At the DFT (PBEsol) level, the indium gallium aluminum nitride In2GaAlN4 (Pc, #7) shows an a-axis length of 5.718 Å, a lattice parameter b of 6.685 Å, a c-axis lattice parameter of 5.717 Å, a crystal density of 6.126 g/cm³, an average nearest-neighbor distance ⟨dNN⟩ of 1.974 Å and a conventional-cell β of 108.5 degrees.

At the DFT (PBE) level, NaLiSb2F12 (R-3m, #166) shows an a-axis length of 5.752 Å, a c-axis lattice parameter of 28.97 Å, a crystal density of 3.010 g/cm³ and an average nearest-neighbor distance ⟨dNN⟩ of 1.951 Å.

According to PBE+U, the rubidium sodium cobalt oxide RbNa7Co2O6 (C2/m, #12) has an a-axis length of 10.88 Å, a lattice parameter b of 4.421 Å, a c-axis lattice parameter of 10.83 Å and a conventional-cell β of 91.60 degrees. In experiments on it, a = 10.847, b = 4.376, c = 10.72 Å (on the paper's own axes).

According to DFT (PBEsol), Zr3N2O3 (Cmc21, #36) ((100) in-plane biaxial strain of +2%) has an a-axis length of 3.882 Å, a lattice parameter b of 10.91 Å, a c-axis lattice parameter of 10.94 Å, a crystal density of 5.011 g/cm³, an average nearest-neighbor distance ⟨dNN⟩ of 2.080 Å and a shortest O–X distance (X in the first shell) of 2.066 Å.

According to DFT (PBEsol), LiHfZr2 (Pmm2) has an a-axis length of 3.016 Å, a lattice parameter b of 5.047 Å, a c-axis lattice parameter of 5.498 Å, a crystal density of 7.299 g/cm³, an average nearest-neighbor distance ⟨dNN⟩ of 3.016 Å and a shortest Li–X distance (X in the first shell) of 3.016 Å.

At the PBE+D3(BJ) level, VAsCl (Amm2, #38) shows an a-axis length of 13.22 Å, a lattice parameter b of 3.119 Å, a c-axis lattice parameter of 5.136 Å, a crystal density of 5.059 g/cm³, an average nearest-neighbor distance ⟨dNN⟩ of 2.473 Å and a shortest As–X distance (X in the first shell) of 2.568 Å.

According to DFT (PBE), the zinc vanadium oxide ZnV2O6 (C2/m, #12) ((100) in-plane biaxial strain of +0.8%) (remark: doubtful: this method may have relaxed the cell to another structure than the given one) has an a-axis length of 9.825 Å, a lattice parameter b of 3.597 Å, a c-axis lattice parameter of 7.024 Å, a crystal density of 3.568 g/cm³, an average nearest-neighbor distance ⟨dNN⟩ of 1.750 Å and a shortest V–X distance (X in the first shell) of 1.658 Å. When unstrained ZnV2O6 (C2) is measured, the density is 4.38 g/cm³ (single crystal, X-ray density).

At the DFT (PBE) level, the holmium praseodymium cobalt arsenide Ho2Pr2Co2As5 (P-3m1, #164) shows an a-axis length of 4.066 Å and a c-axis lattice parameter of 17.09 Å.

At the DFT (PBEsol) level, the hafnium nitride Hf4N3 (I4/mmm, #139) (+0.75% strain applied along the [001] axis) shows an a-axis length of 4.479 Å, a c-axis lattice parameter of 9.099 Å, a crystal density of 13.75 g/cm³, an average nearest-neighbor distance ⟨dNN⟩ of 2.210 Å, a shortest Hf–X distance (X in the first shell) of 2.170 Å and a maximum distance from Hf to its first-shell neighbors of 2.275 Å.

According to DFT (PBEsol), RhCo (P3m1) (-1.2% biaxial strain in the (0001) plane) has an a-axis length of 2.572 Å, a c-axis lattice parameter of 8.335 Å, a crystal density of 11.26 g/cm³, an average nearest-neighbor distance ⟨dNN⟩ of 2.486 Å, a shortest Co–X distance (X in the first shell) of 2.410 Å and a maximum distance from Co to its first-shell neighbors of 2.573 Å.

According to DFT (PBEsol), Na5InSe2S2 (P21, #4) (+1% strain applied along the [001] axis) has an a-axis length of 6.800 Å, a lattice parameter b of 9.046 Å, a c-axis lattice parameter of 7.977 Å, a crystal density of 3.058 g/cm³, an average nearest-neighbor distance ⟨dNN⟩ of 2.662 Å and a shortest Na–X distance (X in the first shell) of 2.719 Å.

According to DFT (r2SCAN), the calcium bismuth tantalum oxide Ca2BiTaO6 (P21/c, #14) has an a-axis length of 8.798 Å, a lattice parameter b of 5.442 Å, a c-axis lattice parameter of 5.831 Å, a crystal density of 6.734 g/cm³, an average nearest-neighbor distance ⟨dNN⟩ of 2.110 Å and a conventional-cell β of 90.52 degrees.

According to DFT (r2SCAN), the yttrium indium gallium oxide Y2InGaO6 (R3, #146) (pressure: 4 GPa) has an a-axis length of 5.485 Å, a c-axis lattice parameter of 14.44 Å, a crystal density of 6.070 g/cm³, an average nearest-neighbor distance ⟨dNN⟩ of 2.062 Å, a shortest O–X distance (X in the first shell) of 1.988 Å and a maximum distance from O to its first-shell neighbors of 2.369 Å.

According to DFT (PBEsol), a 2D form of Sb2STe2 has an a-axis length of 4.115 Å, an average nearest-neighbor distance ⟨dNN⟩ of 2.886 Å, a geometric thickness (center to center of the outermost atoms) of 7.097 Å, a shortest Sb–X distance (X in the first shell) of 2.686 Å and a maximum distance from Sb to its first-shell neighbors of 3.129 Å.

According to DFT (PBE), the cobalt nickel silicide Co2Ni3Si10 (C2/m, #12) ((001) in-plane biaxial strain of -1%) has an a-axis length of 12.51 Å, a lattice parameter b of 3.770 Å, a c-axis lattice parameter of 9.355 Å, a crystal density of 4.936 g/cm³, an average nearest-neighbor distance ⟨dNN⟩ of 2.306 Å and a shortest Ni–X distance (X in the first shell) of 2.325 Å.

At the DFT (PBEsol) level, GaAl5P2Sb4 (Cm, #8) (+4.5% strain applied along the [010] axis) shows an a-axis length of 15.33 Å, a lattice parameter b of 4.367 Å, a c-axis lattice parameter of 9.903 Å, a crystal density of 3.935 g/cm³, an average nearest-neighbor distance ⟨dNN⟩ of 2.528 Å and a shortest Al–X distance (X in the first shell) of 2.445 Å.

According to DFT (PBE), the niobium phosphide Nb2P5 (Pnma, #62) ((001) in-plane biaxial strain of +0.5%) has an a-axis length of 16.91 Å, a lattice parameter b of 3.374 Å, a c-axis lattice parameter of 7.915 Å, a crystal density of 5.012 g/cm³, an average nearest-neighbor distance ⟨dNN⟩ of 2.414 Å and a shortest Nb–X distance (X in the first shell) of 2.514 Å. In experiments on Nb2P5 (orthorhombic high-pressure phase, quenched, Pnma), a = 16.727, b = 3.345, c = 7.909 Å (single crystal, 150 K, Pnma setting, single-crystal X-ray diffraction, on the paper's own axes).

At the DFT (PBE) level, CoNiGeSi (P21, #4) ((010) in-plane biaxial strain of -0.5%) shows an a-axis length of 4.553 Å, a lattice parameter b of 4.577 Å, a c-axis lattice parameter of 4.562 Å, a crystal density of 7.628 g/cm³, an average nearest-neighbor distance ⟨dNN⟩ of 2.367 Å and a shortest Si–X distance (X in the first shell) of 2.353 Å.

According to DFT (PBEsol), the lead hafnium titanium oxide Pb2HfTiO6 (I4/m, #87) ((001) in-plane biaxial strain of -1.6%) has an a-axis length of 5.547 Å, a c-axis lattice parameter of 8.182 Å, a crystal density of 9.717 g/cm³, an average nearest-neighbor distance ⟨dNN⟩ of 2.095 Å, a shortest Hf–X distance (X in the first shell) of 2.047 Å and a maximum distance from Hf to its first-shell neighbors of 2.088 Å.

According to DFT (PBEsol), the scandium indium aluminum nitride Sc2In3AlN6 (Amm2, #38) (-3% strain applied along the [010] axis) has an a-axis length of 4.567 Å, a lattice parameter b of 4.416 Å, a c-axis lattice parameter of 13.58 Å, a crystal density of 6.615 g/cm³, an average nearest-neighbor distance ⟨dNN⟩ of 2.163 Å and a shortest In–X distance (X in the first shell) of 2.208 Å.

At the PBE+U level, LiMnSi2O6 (C2/c, #15) shows an a-axis length of 9.945 Å, a lattice parameter b of 8.951 Å, a c-axis lattice parameter of 5.310 Å and a conventional-cell β of 112.1 degrees.

At the PBE+U level, Li4Fe2OF8 (Cc, #9) shows an a-axis length of 8.795 Å, a lattice parameter b of 5.121 Å, a c-axis lattice parameter of 13.99 Å and a conventional-cell β of 90.00 degrees.

According to PBE+D3(BJ), VReS2Te2 (P-6m2) has an a-axis length of 3.257 Å, a c-axis lattice parameter of 12.24 Å, a crystal density of 8.220 g/cm³, an average nearest-neighbor distance ⟨dNN⟩ of 2.535 Å, a shortest Te–X distance (X in the first shell) of 2.703 Å and a maximum distance from Te to its first-shell neighbors of 2.703 Å.

At the DFT (PBEsol) level, Ga2Al2P3As (Pm, #6) (+3.6% strain applied along the [100] axis) shows an a-axis length of 6.987 Å, a lattice parameter b of 3.856 Å, a c-axis lattice parameter of 12.82 Å, a crystal density of 3.525 g/cm³, an average nearest-neighbor distance ⟨dNN⟩ of 2.380 Å and a shortest Ga–X distance (X in the first shell) of 2.360 Å.

At the DFT (PBEsol) level, NaSbTe2 (R-3m, #166) (+2.4% strain applied along the [0001] axis) shows an a-axis length of 4.332 Å, a c-axis lattice parameter of 23.07 Å, a crystal density of 5.313 g/cm³, an average nearest-neighbor distance ⟨dNN⟩ of 3.108 Å, a shortest Sb–X distance (X in the first shell) of 3.060 Å and a maximum distance from Sb to its first-shell neighbors of 3.060 Å. Measurements on unstrained NaSbTe2 (cubic, Fm-3m) find a density of 5.24 g/cm³ (X-ray density, metastable, quenched).

At the DFT (PBEsol) level, Hf3VC4 (Pm-3m) shows an a-axis length of 4.520 Å, a crystal density of 11.41 g/cm³ and an average nearest-neighbor distance ⟨dNN⟩ of 2.260 Å.

At the PBE+U level, the gadolinium chromium silicide GdCr4Si2 (P42/mnm, #136) shows an a-axis length of 7.104 Å and a c-axis lattice parameter of 4.030 Å.

At the DFT (PBE) level, the niobium rhenium boride NbReB (Fmmm, #69) (+1.5% strain applied along the [001] axis) shows an a-axis length of 4.820 Å, a lattice parameter b of 7.748 Å, a c-axis lattice parameter of 8.128 Å, a crystal density of 12.69 g/cm³, an average nearest-neighbor distance ⟨dNN⟩ of 2.392 Å and a shortest Nb–X distance (X in the first shell) of 2.441 Å.

According to DFT (r2SCAN), the Li-Pb compound Li7Pb2 (Cmmm, #65) (+1.5% strain applied along the [100] axis) has an a-axis length of 10.19 Å, a lattice parameter b of 13.86 Å, a c-axis lattice parameter of 4.740 Å, a crystal density of 4.594 g/cm³, an average nearest-neighbor distance ⟨dNN⟩ of 2.783 Å and a shortest Li–X distance (X in the first shell) of 2.727 Å. In the lab, unstrained Li7Pb2 (hexagonal, P321) shows a density of 4.53 g/cm³ (helium displacement densitometer).

According to PBE+D3(BJ), W3MoS2Te6 (Pm, #6) has an a-axis length of 6.249 Å, a lattice parameter b of 3.363 Å, a c-axis lattice parameter of 13.15 Å, a crystal density of 8.878 g/cm³, an average nearest-neighbor distance ⟨dNN⟩ of 2.587 Å and a conventional-cell β of 92.22 degrees.

According to DFT (PBE), VTaCSi (R3m, #160) (+2% strain applied along the [0001] axis) has an a-axis length of 3.018 Å, a c-axis lattice parameter of 19.87 Å, a crystal density of 8.647 g/cm³, an average nearest-neighbor distance ⟨dNN⟩ of 2.236 Å, a shortest C–X distance (X in the first shell) of 2.026 Å and a maximum distance from C to its first-shell neighbors of 2.175 Å.

According to DFT (PBEsol), the Mn-Fe-Co compound MnFe2Co (Cmmm, #65) ((100) in-plane biaxial strain of +4.5%) has an a-axis length of 2.642 Å, a lattice parameter b of 4.128 Å, a c-axis lattice parameter of 8.289 Å, a crystal density of 8.289 g/cm³, an average nearest-neighbor distance ⟨dNN⟩ of 2.450 Å and a shortest Fe–X distance (X in the first shell) of 2.450 Å.